PET-MAD-S 1.6 (machine-learned potential) predicts that Ti3Mo3Ge2Si (P-62m) (+2% uniaxial strain along [0001]) (remark: without LO-TO splitting) has a highest optical phonon frequency at Γ of 431 1/cm. MACE-MPA-0 (machine-learned potential) predicts that Y2AsN (P4/mmm, No. 123) (pressurized to 2.5 GPa) (remark: without LO-TO splitting) has a highest optical phonon frequency at Γ of 288 1/cm. r2SCAN+D3(BJ) predicts that In2Ga2S3Se (Cm) (+2% biaxial strain in the (100) plane) (remark: without LO-TO splitting) has a highest optical phonon frequency at Γ of 328 1/cm. DFT-LDA gives Sn3CdSe4 (P4/mmm, No. 123) (remark: without LO-TO splitting) a highest optical phonon frequency at Γ of 149 1/cm. r²SCAN predicts that cadmium silicon phosphide (I-42d, No. 122) (pressurized to 1 GPa) (remark: without LO-TO splitting) has a highest optical phonon frequency at Γ of 487 1/cm. GGA-PBEsol predicts that CrHfWN3 (P3m1) (remark: without LO-TO splitting) has a highest optical phonon frequency at Γ of 635 1/cm. PET-OMAD-S (machine-learned potential) gives CoMo2B2 (Immm, No. 71) (remark: without LO-TO splitting) a highest optical phonon frequency at Γ of 628 1/cm. r²SCAN predicts that niobium monosulfide (P-6m2, No. 187) (remark: without LO-TO splitting) has a highest optical phonon frequency at Γ of 365 1/cm. PET-OMat-S (machine-learned potential) gives Cu2Zn3Y (Cmmm, No. 65) (remark: without LO-TO splitting) a highest optical phonon frequency at Γ of 240 1/cm. MACE-MPA-0 (machine-learned potential) predicts that Sn2NiRuV2 (I-42d, No. 122) (remark: without LO-TO splitting) has a highest optical phonon frequency at Γ of 252 1/cm. MACE-MPA-0 (machine-learned potential) predicts that InGaY4Sb6 (Cm) (remark: without LO-TO splitting) has a highest optical phonon frequency at Γ of 170 1/cm. PET-OMat-S+D3(BJ) (machine-learned potential) predicts that Ga2Cu2Se3S (C2, No. 5) (pressurized to 3 GPa) (remark: without LO-TO splitting) has a highest optical phonon frequency at Γ of 347 1/cm. HSE gives SnGeSiO6 (P312) (remark: without LO-TO splitting) a highest optical phonon frequency at Γ of 798 1/cm. GGA-PBEsol predicts that SrHfAu2Ga2 (P-6m2) (remark: without LO-TO splitting) has a highest optical phonon frequency at Γ of 208 1/cm. MACE-MPA-0 (machine-learned potential) gives K4OBrI (I4mm) (remark: without LO-TO splitting) a highest optical phonon frequency at Γ of 285 1/cm. r2SCAN+D3(BJ) predicts that SiO2 (I-42d) (remark: without LO-TO splitting) has a highest optical phonon frequency at Γ of 1121 1/cm. In experiments on SiO2 (rutile (stishovite), P42/mnm), the highest zone-centre phonon is 967 cm⁻¹ (Raman scattering). PET-OMat-S+D3(BJ) (machine-learned potential) gives Al2Ga3PAs4 (R3m, No. 160) (under uniaxial strain of -0.8% in the [11-20] direction) (remark: without LO-TO splitting) a highest optical phonon frequency at Γ of 383 1/cm. GGA-PBEsol gives GaAlB3N5 (R3m) (at 10 GPa) (remark: without LO-TO splitting) a highest optical phonon frequency at Γ of 1252 1/cm. GGA-PBEsol predicts that FeAgI4 (I-4, No. 82) (remark: not the ground state; without LO-TO splitting) has a highest optical phonon frequency at Γ of 231 1/cm. HSE03 gives CoCr3Nb2 (R-3m, No. 166) (remark: without LO-TO splitting) a highest optical phonon frequency at Γ of 362 1/cm. GGA-PBEsol gives K2PdCl4 (P4/mmm) (remark: without LO-TO splitting) a highest optical phonon frequency at Γ of 336 1/cm. When it is measured, the highest zone-centre phonon is 332 cm⁻¹ (powder, far-infrared spectrum). SevenNet-0 (machine-learned potential) predicts that AlMoNbTi (P4mm, No. 99) (+5.4% [001]/[110] shear strain) (remark: without LO-TO splitting) has a highest optical phonon frequency at Γ of 278 1/cm. MACE-MPA-0+D3(BJ) (machine-learned potential) predicts that CFC-13 (Cmc21, No. 36) (pressurized to 4 GPa) (remark: without LO-TO splitting) has a highest optical phonon frequency at Γ of 1066 1/cm. rVV10 gives orthorhombic GeS (Pnma) (remark: without LO-TO splitting) a highest optical phonon frequency at Γ of 308 1/cm.